r2SCAN+rVV10 run on Li3VSe4 (P-43m) finished: volume = 28 Å^3/atom
r2SCAN+rVV10 run on Y3Se2 (R-3m) finished: shortest Y–Se bond length = 2.85 angstrom
GW (G0W0@r2SCAN) run on Sr2Sb2O2S3 (C2/m) finished: calculated bandgap = 1.9 eV; vs measured: Sr2Sb2O2S3 (P21/c): band gap 2.44 eV (powder, diffuse reflectance)
DFT (r2SCAN) run on TiCo3P2 (C2/m) finished: ΔHf = -0.7 eV per atom
r2SCAN+U run on Rb2BaV3F12 (C2/m) finished: saturation magnetic polarisation Js = 0.28 T, spin polarisation at the Fermi level = 100 %
DFT (r2SCAN) run on ZrPdZn2 (P21/m) finished: ⟨V_Bader⟩(Zr) = 15.4 Å³, ⟨V_Bader⟩(Pd) = 20.3 Å³, ⟨V_Bader⟩(Zn) = 15.0 Å³
DFT (r2SCAN) run on La2Zn7Ga (P-4m2) finished: magnitude of e²qQ/h at the Ga site = 23.0 MHz, highest pure quadrupole resonance frequency of gallium = 11.5 MHz
DFT (r2SCAN) run on Ti8CN2 (C2/m) finished: ΔHf = -0.9 eV per atom